DFT results

crystal, symmetry, case, theory, remark, V/N [A^3/atom], experimental value
hexagonal Sn3GeN2, P63/mmc, -, SOGGA11, -, 16.9, -
rhombohedral Zn4Ir3, R-3m, -, HSE, -, 15.0, -
rhombohedral Fe17Lu2, R-3m, -, GGA-PBEsol, -, 12.2, -
tetragonal IrBa2O4, I4/mmm, "(001) biaxial strain, ε = +2%", r²SCAN, -, 15.9, -
rhombohedral Al8As3Sb5, R3m, ordered R3m structure with 38% unlike-atom pairs, HSE, -, 26.9, -
trigonal Ga3In3N2As4, P3m1, -, SCAN, -, 20.9, -
orthorhombic AgCuMgI4, Ama2, -, HSE, -, 36.5, -
rhombohedral MnTi2ScO6, R3, -, GGA-PBEsol, doubtful, 10.6, -
PtCuPTe2, Cmc21, -, optB88-vdW, -, 22.8, -
cubic AlIr2Ti, Fm-3m, -, r²SCAN, -, 14.3, -
RuRhCo2Al4, I4/mmm, -, BEEF-vdW, -, 12.7, -
tetragonal Ti4O5, I4/m, "(100) biaxial strain, ε = -1%", HSE, -, 9.9, -
Sc4ZrAg, P4/mmm, +0.8% biaxial strain in the (001) plane, HSE, -, 23.7, -
rhombohedral Eu2PBr, R-3m, -, SevenNet-0 (machine-learned potential), -, 29.6, volume = 30.39 Å³/atom (diffraction)
cubic PdLuLiGe, F-43m, -, optB86b-vdW, -, 16.5, -
Co3Ni, P-6m2, at 16 GPa, SevenNet-0 (machine-learned potential), -, 10.0, -
rhombohedral BiAg3Rb2NaSb, R3m, -, GGA-PBEsol, -, 32.7, -
triclinic C6H10Cl4N4Sn, P-1, -, HSE06+D3, -, 14.1, -
Fe, R-3m, -, EAM (force field), -, 11.9, Fe (Im-3m): volume = 11.84 Å³/atom (diffraction)
monoclinic LiRbH2Br2Cl2, C2, ordered C2 structure with 44% unlike-atom pairs, r²SCAN, -, 25.5, -
trigonal GaAlN2, P3m1, -, r²SCAN, -, 10.9, -
MoPd8, I4/mmm, -, r²SCAN, -, 14.9, -
CaAuBi, P63/mmc, -, SevenNet-0 (machine-learned potential), -, 28.1, CaAuBi (F-43m): volume = 26.80 Å³/atom (diffraction)
rhombohedral Ag6AsPO8, R3, "(10-10) biaxial strain, ε = -3%", GGA-PBEsol, doubtful: the cell isn't fully relaxed, 13.6, -
C12H8N2Te4, P-1, +2% biaxial strain in the (001) plane, HSE06+D3(BJ), -, 12.8, -
orthorhombic SrRbCsH4, Cmcm, -, AM05, -, 25.4, -
Hf2SnTe6, C2/m, -, BEEF-vdW, -, 34.7, -
triclinic C7H7FN2S, P-1, under 2 GPa pressure, PET-OMAD-S+D3(BJ) (machine-learned potential), -, 8.7, -
monoclinic Cr2TiS6, C2/m, uniaxial [010] strain of -1.5%, r2SCAN+rVV10, -, 17.7, -
trigonal Al2Ga2As3Sb, P3m1, -, r²SCAN, -, 24.3, -
orthorhombic Ni2YLaGe4, Amm2, -, PET-OMAD-S (machine-learned potential), -, 18.0, -
Sc4P3S, Cmmm, -, GGA-PBEsol, -, 17.9, -